First-principles data

DFT (PBEsol) predicts that tetragonal BaCuSeF (#129) has an enthalpy of formation of -2.1 eV atom⁻¹.

SevenNet-l3i5 (machine-learned potential) predicts that Al4Se3STe2 (Cm) has an enthalpy of formation of -0.8 eV atom⁻¹.

BLYP gives orthorhombic NbNiPt (#47) (1 + 1 superlattice) an enthalpy of formation of -0.5 eV atom⁻¹.

optPBE-vdW gives BeCd2SSe2 (Imm2) (remark: doubtful: it includes the strain energy of another functional's geometry) an enthalpy of formation of -0.7 eV atom⁻¹.

hybrid DFT (HSE06) predicts that MgPtAl (P63/mmc) (remark: doubtful: it includes the strain energy of another functional's geometry) has an enthalpy of formation of -0.9 eV atom⁻¹.

DFT (r2SCAN) gives monoclinic Nb2Se3 (#11) an enthalpy of formation of -1.0 eV atom⁻¹.

DFT (r2SCAN) gives rhombohedral Ti2GaZn3 (#166) an enthalpy of formation of -0.3 eV atom⁻¹.

RPA@PBEsol gives VFe2Si (F-43m) (remark: doubtful: it includes the strain energy of another functional's geometry) an enthalpy of formation of -0.2 eV atom⁻¹.

MACE-MPA-0 (machine-learned potential) gives FeCo2Pt2Pd3 (P4/nmm) (2 + 2 superlattice) an enthalpy of formation of 0.0 eV atom⁻¹.

PET-MAD-S 1.6 (machine-learned potential) gives MoSi2-type Ti2Zn an enthalpy of formation of -0.2 eV atom⁻¹.

DFT (LDA) predicts that orthorhombic Au2Al (#62) (remark: doubtful: it includes the strain energy of another functional's geometry) has an enthalpy of formation of -0.4 eV atom⁻¹. Experimentally, Au2Al (γ) has a formation enthalpy of -104.7 kJ/mol.

hybrid DFT (HSE06) gives MgGeSbAs (I212121) (3 + 3 superlattice) an enthalpy of formation of -0.2 eV atom⁻¹.

DFT (PBEsol) gives monoclinic Rh2PtTi2Al2 (#11) (2 + 2 superlattice) an enthalpy of formation of -0.8 eV atom⁻¹.

SOGGA11 gives hexagonal NbMo2Co3 (#187) (remark: doubtful: it includes the strain energy of another functional's geometry) an enthalpy of formation of 0.2 eV atom⁻¹.

MS-B86bl gives CrFePt6 (P4/mmm) (1 + 1 superlattice) an enthalpy of formation of -0.3 eV atom⁻¹.

hybrid DFT (HSE06) predicts that tetragonal Zr2Ti2IrCu (#123) (1 + 1 superlattice) (remark: doubtful: it includes the strain energy of another functional's geometry) has an enthalpy of formation of -0.4 eV atom⁻¹.

MACE-MPA-0 (machine-learned potential) gives rhombohedral Hf2CTe (#160) an enthalpy of formation of -0.9 eV atom⁻¹.

hybrid DFT (HSE06) gives Cu5Pt5InPb (Pmmm) (1 + 1 superlattice) (remark: doubtful: it includes the strain energy of another functional's geometry) an enthalpy of formation of -0.3 eV atom⁻¹.

DFT (r2SCAN) predicts that monoclinic ordered KSn0.5Ge0.5As0.5Sb0.25P0.25 (#8) (1 + 1 superlattice) has an enthalpy of formation of -0.4 eV atom⁻¹.

MACE-MPA-0 (machine-learned potential) gives monoclinic ordered ZnIn0.5Ga0.5PO (#6) (1 + 1 superlattice) an enthalpy of formation of -0.8 eV atom⁻¹.

DFT (r2SCAN) predicts that monoclinic ordered Ba0.5Ca0.5Pt2BiSb (#11) (2 + 2 superlattice) has an enthalpy of formation of -0.8 eV atom⁻¹.

optB88-vdW gives tetragonal CaPd2SnSi (#107) (remark: doubtful: it includes the strain energy of another functional's geometry) an enthalpy of formation of -0.6 eV atom⁻¹.

PET-OMat-S (machine-learned potential) gives tetragonal Al2SSe2 (#109) an enthalpy of formation of -0.9 eV atom⁻¹.

DFT (PBEsol) gives tetragonal BaMg2Sb2 (#139) an enthalpy of formation of -0.8 eV atom⁻¹.

DFT (r2SCAN) predicts that monoclinic ordered In2Te0.5S0.5 (#8) (1 + 1 superlattice) has an enthalpy of formation of -0.3 eV atom⁻¹.

hybrid DFT (HSE06) predicts that orthorhombic Gd2B3C2 (#65) (remark: doubtful: it includes the strain energy of another functional's geometry) has an enthalpy of formation of -0.5 eV atom⁻¹.

PET-MAD-S 1.6 (machine-learned potential) predicts that rhombohedral ordered Cd0.75Mg0.25Se0.5S0.5 (#160) (4 + 4 superlattice) has an enthalpy of formation of -1.0 eV atom⁻¹.

PET-MAD-S 1.6 (machine-learned potential) gives Cu4TiGeS6 (Cm) an enthalpy of formation of -0.7 eV atom⁻¹.

rSCAN gives tetragonal IrSnPb (#123) (2 + 2 superlattice) an enthalpy of formation of -0.1 eV atom⁻¹.

DFT (PBEsol) gives Cu2SnS3 (Cc) an enthalpy of formation of -0.4 eV atom⁻¹. In the lab, Cu2SnS3 (Cc) shows a formation enthalpy of -264 kJ/mol (from its formation enthalpy from sulphides).

SG4 gives ZrNbGa (P4/nmm) an enthalpy of formation of -0.5 eV atom⁻¹.

mBEEF predicts that trigonal Sc2BiSb (#156) (2 + 2 superlattice) (remark: doubtful: it includes the strain energy of another functional's geometry) has an enthalpy of formation of -0.9 eV atom⁻¹.